crystal & symmetry & system & method & remark & result & experimental value \\
\hline
ordered In$_{0.5}$Al$_{0.5}$Sb & P$\bar{4}$m2 & - & GGA-PBEsol & - & lowest optical-branch frequency at the BZ center (negative for an imaginary mode) 47.12 cm^-1 & - \\
rutile FeF$_{2}$ & P4$_{2}$/mnm & - & HSE & - & calculated direct gap E$_{g}$,dir 3.772 eV; maximum site-projected spin moment 3.451 μ_B & ordered moment 4 μB (for Fe, 23 K) \\
AlZrCN & P4/mmm & (001) biaxial strain, ε = +1.5% & r²SCAN & without LO-TO splitting & top zone-centre optical mode 631 cm^-1 & - \\
ordered CoGe$_{0.5}$Si$_{0.5}$ & P2$_{1}$ & - & GGA-PBEsol & - & shortest bond length from Co to its first coordination sphere 2.304 Å; distance from Co to its farthest first-shell neighbor 2.791 Å & - \\
Sn2S3Te & C2 & at 1.5 GPa & B3PW91 & - & calculated bandgap energy 2.45 eV & - \\
Rb$_{2}$LiFeF$_{6}$ & P$\bar{3}$m1 & - & PBE+U & - & average volume per atom 16.3 A^3/atom & Rb2LiFeF6 (R-3m): volume 14.37 Å³/atom (diffraction) \\
HfMoCN & P3m1 & +4.5% shear, axes [11$\bar{2}$0] and [0001] & GGA-PBE & - & average nearest-neighbor distance ⟨d$_{NN}$⟩ 2.169 Å; shortest bond length from N to its first coordination sphere 2.172 Å; distance from N to its farthest first-shell neighbor 2.369 Å & - \\
rhombohedral MgGeTi2O6 & No. 146 & (11-20)-plane biaxial strain: +1.5% & GGA-PBEsol & doubtful & hole effective mass (harmonic mean over directions) 5.438 m_e & - \\
half-Heusler LaPtBi & - & - & CHGNet 0.3.0 (machine-learned potential) & - & lowest optical-branch frequency at the BZ center (negative for an imaginary mode) 81.20 cm^-1 & - \\
La$_{2}$ScAlO$_{6}$ & P4/mmm & - & GGA-PBE & - & average electron effective mass 0.65 m_e & - \\
PdNiSi$_{2}$ & P2$_{1}$/m & - & GGA-PBE & - & average volume per atom 13.7 A^3/atom & - \\
In4PAs3 & Amm2 & - & r2SCAN+rVV10 & - & transverse wave speed c$_{T}$ in a polycrystalline solid 2.349 km s⁻¹; θ$_{D}$ from elastic constants 258.8 K & - \\
BaZrNi$_{8}$Sn$_{2}$ & Cmmm & [100] axis strained by -2.25%, remaining dimensions unchanged & GGA-PBEsol & - & density of electronic states g(E) within roughly 0.4 eV on either side of the Fermi level 0.936 states/eV per atom & - \\
MnRhCd$_{2}$ & Fm$\bar{3}$m & - & MACE-MPA-0 (machine-learned potential) & - & average volume per atom 17.3 A^3/atom & - \\
AsB$_{3}$O$_{6}$ & C2 & - & SevenNet-l3i5 (machine-learned potential) & - & lowest optical-branch frequency at the BZ center (negative for an imaginary mode) 99.80 cm^-1 & - \\
gamma-Si$_{3}$N$_{4}$ & Fd$\bar{3}$m & +1.6% (110) biaxial strain, out-of-plane dimension fixed & HSE06@PBE & - & calculated direct gap E$_{g}$,dir 4.465 eV & unstrained Si3N4 (c (cubic), Fd-3m): band gap 4.8 eV \\
CdCl$_{2}$ & - & 2D sheet & HSE06@PBE & - & calculated direct gap E$_{g}$,dir 5.179 eV & - \\
ZrTiO4 & P-4m2 & at 10 GPa & rigid-ion Morse (force field) & - & average volume per atom 10.4 A^3/atom & - \\
Ba$_{2}$TiSnO$_{6}$ & Pmm2 & - & MACE-MPA-0 (machine-learned potential) & - & average volume per atom 14.0 A^3/atom & - \\
ordered SnGe$_{0.5}$Si$_{1.5}$N$_{4}$ & Pm & uniaxial [001] strain of +2.4% & r²SCAN & - & distance from N to its farthest first-shell neighbor 2.021 Å & - \\
spinel MnO$_{2}$ & - & - & GGA-PBEsol & - & net spin moment 1.00 μ_B/atom & - \\
ordered Sb$_{0.5}$P$_{1.5}$Al & P3m1 & - & GGA-PBE & - & density of electronic states g(E) within roughly 0.2 eV on either side of the Fermi level 0.275 states/eV per atom & - \\
BiSb$_{3}$Se$_{3}$Te$_{3}$ & - & 2D sheet & GGA-PBEsol & doubtful & valence band maximum below the vacuum level 4.98 eV & - \\
La$_{4}$FeRu$_{3}$Si$_{4}$ & I$\bar{4}$2m & fixed La$_{4}$Mn$_{3}$FeSi$_{4}$ cell & PW91 & doubtful & density of electronic states g(E) within roughly 0.4 eV on either side of the Fermi level 0.736 states/eV per atom & - \\
zinc-blende CdS & F$\bar{4}$3m & - & GGA-PBEsol & - & calculated density 4.856 g/cm^3; average nearest-neighbor distance ⟨d$_{NN}$⟩ 2.522 Å; a-axis length 5.825 Å; shortest Cd nearest-neighbor distance 2.522 Å & density 4.82 g/cm³ (cubic), a = 5.818 Å \\
Pt$_{6}$PdSi$_{2}$ & P$\bar{6}$2m & - & optB88-vdW & - & density of electronic states g(E) within roughly 0.2 eV on either side of the Fermi level 0.715 states/eV per atom & - \\
MoVSe$_{4}$ & P$\bar{6}$m2 & - & r2SCAN+rVV10 & - & net spin moment 0.17 μ_B/atom & - \\
AlB2-type ScB$_{2}$ & - & at a pressure of 12 GPa & GGA-PBE & - & volumetric strain -5.499 % & - \\
dhcp Pd & P6$_{3}$/mmc & (0001) biaxial strain, ε = +2% & GGA-PBE & - & a-axis length 2.834 Å; c 8.990 Å; calculated density 11.30 g/cm^3; average nearest-neighbor distance ⟨d$_{NN}$⟩ 2.780 Å; shortest bond length from Pd to its first coordination sphere 2.780 Å; distance from Pd to its farthest first-shell neighbor 2.834 Å & unstrained Pd (Fm-3m): density 12 g/cm³ (at STP) \\
ordered Rb$_{0.5}$K$_{0.5}$Au$_{3}$S$_{2}$ & Cm & - & GGA-PBE & - & average volume per atom 29.1 A^3/atom & - \\
GaGeSiO$_{6}$ & P2 & (010) biaxial strain, ε = +0.75% & LDA & - & distance from Si to its farthest first-shell neighbor 1.615 Å; lattice strain perpendicular to the (010) planes -1.093 % & - \\
TaVO5 & I4mm & at 12 GPa & PET-OMat-S (machine-learned potential) & - & average volume per atom 16.0 A^3/atom & TaVO5 (Pnma) at ambient pressure: volume 16.19 Å³/atom (diffraction) \\